Simulation summary

HSE gives La3AuGa2 in P4/mmm (biaxial ε∥ = -1.5%, (001) plane) a theoretical band gap of 0.0 eV.
HSE gives Cs6Au4BrCl in I4/mmm a theoretical band gap of 2.0 eV.
HISS predicts that Zn2GeSiAs4 in I-42m has a theoretical band gap of 0.8 eV.
LDA gives MgTiCuZn in F-43m a theoretical band gap of 0.0 eV.
PBEsol+D3(BJ) predicts that RbTlS2 in P-6m2 has a theoretical band gap of 1.2 eV.
r2SCAN0 predicts that Te2Se in R3m (-1% biaxial strain in the (0001) plane) has a theoretical band gap of 1.4 eV.
HSE predicts that Hg2ZnSSe2 in P3m1 has a theoretical band gap of 0.4 eV.
HSE gives Na2AcYS4 in P2/m a theoretical band gap of 3.4 eV.
TASK predicts that ScBS3 in C2/m has a theoretical band gap of 1.8 eV.
HISS gives Cu2CdVS2Se2 in Fmm2 (remark: doubtful) a theoretical band gap of 1.1 eV.
HISS predicts that V2MoMn in P4/mmm has a theoretical band gap of 0.0 eV.
vdW-DF2 predicts that NaAuO2 in Cmcm has a theoretical band gap of 0.8 eV.
HSE predicts that CsRbCd2As2 in P-3m1 (on the lattice of CsKCd2As2) has a theoretical band gap of 0.5 eV.
HSE predicts that CsRbSr2P2 in P4mm (at the lattice parameters of CsRbSr2As2) has a theoretical band gap of 1.5 eV.
HISS+SOC predicts that NaCdIrH6 in F-43m (at a pressure of 7.5 GPa) has a theoretical band gap of 5.0 eV.
r²SCAN gives Ga3Al2PAs4 in R3m a theoretical band gap of 1.5 eV.
HSE predicts that Fr2MoAuI6 in Fm-3m has a theoretical band gap of 0.8 eV.
HSE06+D3(BJ) gives SnPtS2Te2 in P2/m (under uniaxial strain of -3.6% in the [100] direction) a theoretical band gap of 0.0 eV.
HSE06+D3(BJ) predicts that ZnSb2Se in R3m (on the lattice of ZnSb2Te) has a theoretical band gap of 0.2 eV.
LDA (VWN) gives LaHAt2 in P6_3/mmc a theoretical band gap of 2.5 eV.
Measurements on BaIBr (Pnma) find a band gap of 5.58 eV (measured exciton peak). rev-vdW-DF2 predicts that BaIBr in Pnma has a theoretical band gap of 3.8 eV.
In experiments on HfO2 (phase not stated), the band gap is 6.0 eV (gate oxide). HSE gives rutile HfO2 (biaxial ε∥ = +2%, (001) plane) a theoretical band gap of 5.5 eV.
TM gives Mg3ZnO4 in P4/mmm a theoretical band gap of 2.7 eV.
vdW-DF-cx gives LiVCoAl in F-43m (biaxial ε∥ = +1.2%, (001) plane) a theoretical band gap of 0.2 eV.
r²SCAN gives Y4SbP2Se in P2/m a theoretical band gap of 0.0 eV.
HSE12s predicts that EuC2 in I4/mmm (remark: doubtful) has a theoretical band gap of 1.0 eV.
PBEsol+DMFT gives TiMoSSe3 in P3m1 (+0.8% biaxial strain in the (0001) plane) a theoretical band gap of 0.0 eV.
evGW0@r2SCAN gives Ba2NF in R-3m (at a pressure of 8 GPa) a theoretical band gap of 1.6 eV.
OFR2 predicts that TaAu3Zn2 in P4/mmm has a theoretical band gap of 0.0 eV.
HSE gives In2Ga3AlP6 in Pmm2 a theoretical band gap of 2.1 eV.
LDA gives MgHg2Zn4O7 in R3m a theoretical band gap of 0.0 eV.
HSE predicts that HfZr3Pd2 in P4mm (at a pressure of 2 GPa) has a theoretical band gap of 0.0 eV.